formula & symmetry & system & functional & remark & result & lab value \\
\hline
orthorhombic CuBF$_{4}$ & Cmcm, No. 63 & - & RPBE & - & electron effective mass 0.79 m_e & - \\
tetragonal Fe$_{3}$CoPdNi & P4mm, No. 99 & - & PBEsol & - & lattice constant a 2.623 Å; lattice constant c 10.19 Å; density 9.275 g/cm³; mean distance to the nearest neighbour 2.472 Å & - \\
CuCoSeTe & R3m & - & PET-OMat-S (machine-learned potential) & - & lowest optical phonon at the zone centre (negative if imaginary) 73.47 cm⁻¹ & - \\
tetragonal LiAlO$_{2}$ & I4/mmm, No. 139 & under 8 GPa & LDA & - & volume 9.6 Å³/atom & LiAlO2 (P41212) at ambient pressure: volume 10.43 Å³/atom (345 K, diffraction) \\
tetragonal LiBGeO$_{4}$ & I$\bar{4}$, No. 82 & - & LDA & - & calculated smallest direct gap 4.796 eV & - \\
monoclinic W$_{2}$NbCN$_{2}$ & Cm, No. 8 & ordered, space group Cm, 67% unlike pairs & rev-vdW-DF2 & - & density of states within about 0.4 eV of the Fermi level 0.380 states/eV per atom & - \\
Zn3SSeTe & P3m1 & - & revPBE+D3(BJ) & doubtful: it includes the strain energy of another functional's geometry & formation energy -0.55 eV/atom & - \\
B1 SrTe & - & -0.8% (001) biaxial strain & MACE-MPA-0 (machine-learned potential) & - & volume 37.4 Å³/atom & - \\
GaAl3O6 & Cm & +1.6% uniaxial strain along [001] & SevenNet-l3i5 (machine-learned potential) & - & energy relative to the unstrained cell 2.103 meV/atom; uniaxial stress, positive in tension 4.190 GPa & - \\
lithium nitrate (LiNO3) & R-3c & - & r2SCAN & without LO-TO splitting & highest zone-center phonon 1406 cm-1 & highest zone-centre phonon 1385 cm⁻¹ (single crystal, polarized Raman spectroscopy) \\
tetragonal Ti$_{3}$NbN$_{4}$ & P4/mmm, No. 123 & +2.4% strain along the [110] axis, no transverse cell relaxation & PBE & - & mean distance to the nearest neighbour 2.117 Å; shortest distance from N to its first shell of neighbours 2.104 Å; longest distance from N to its first shell of neighbours 2.202 Å & - \\
rhombohedral ordered In$_{1.5}$Ga$_{0.5}$S$_{3}$ & R3, No. 146 & +1.5% (0001) biaxial strain & revTPSS & - & volume 21.7 Å³/atom & - \\
monoclinic Fe$_{2}$PtNi & P2/m, No. 10 & under uniaxial strain of -1.5% in the [010] direction & PBE & - & longest distance from Ni to its first shell of neighbours 2.629 Å; mean transverse strain 0.460 % & - \\
CaHfAg2Sn4 & P4/mmm & - & rev-vdW-DF2 & - & formation energy -0.18 eV/atom & - \\
NbTaRuCo5 & Pmm2 & at 7.5 GPa & LAK & - & density of states within about 0.2 eV of the Fermi level 0.625 states/eV per atom & - \\
orthorhombic Nb$_{3}$WO$_{8}$ & Cmmm, No. 65 & - & SevenNet-0 (machine-learned potential) & doubtful: it relaxed to a cell whose proportions differ from the given one's by over 8% & lowest optical phonon at the zone centre (negative if imaginary) 74.16 cm⁻¹ & - \\
In2GaAlP4 & Cm & -3% biaxial strain in the (001) plane, other dimensions held & r2SCAN & - & lowest optical phonon at the zone centre (negative if imaginary) 52.47 cm⁻¹; mean electronic relative permittivity 8.733; long-wavelength refractive index (mean over directions) 2.955 & - \\
trigonal Ge$_{2}$SbAlSe$_{5}$ & P3m1, No. 156 & +1.6% equibiaxial strain in (0001), other strain components zero & HSE06@PBE & - & calculated band gap 0.84 eV & - \\
Ta2Si3C2Ge3 & R3m & - & PBE & - & formation energy 0.32 eV/atom & - \\
rhombohedral ordered In$_{0.5}$Al$_{1.5}$O$_{3}$ & R3, No. 146 & fixed GaAl$_{3}$O$_{6}$ cell & PBEsol & - & lowest optical phonon at the zone centre (negative if imaginary) 186.4 cm⁻¹; mean electronic relative permittivity 3.598; long-wavelength refractive index (mean over directions) 1.897; birefringence (extraordinary less ordinary index) -0.021 & - \\
ScNbMo2Fe2 & Imm2 & -0.5% uniaxial strain along [010] & PBEsol & - & density of states within about 0.2 eV of the Fermi level 1.103 states/eV per atom; energy relative to the unstrained cell 0.381 meV/atom; uniaxial stress, positive in tension -1.216 GPa & - \\
alpha-PbO2-type SnO$_{2}$ & - & - & HSEsol & - & calculated band gap 2.92 eV & SnO2 (Pbcn): band gap 3.74 eV (film, optical transmission) \\
orthorhombic ordered Si$_{0.5}$Ge$_{0.5}$ & Ama2, No. 40 & - & PBE+rVV10L & - & volume 21.7 Å³/atom & - \\
Co6PtNi & P4/mmm & - & PW91 & - & magnetic moment 1.37 μB/atom & - \\